Calculated properties

At the r²SCAN+rVV10 level, LiTlNpBr<sub>5</sub> (C2/c) shows a V/N of 33.9 A^3/atom.

At the r²SCAN+rVV10 level, K2Nd2PaSe6 (C2/m) shows a V/N of 32.8 A^3/atom.

At the DFT-r2SCAN level, La<sub>12</sub>InSi<sub>5</sub> (Immm) shows a V/N of 30.8 A^3/atom.

According to DFT-r2SCAN, Ag<sub>3</sub>O (P-31m) has a V/N of 15.2 A^3/atom. Measurements on it find a volume of 15.16 Å³/atom (diffraction).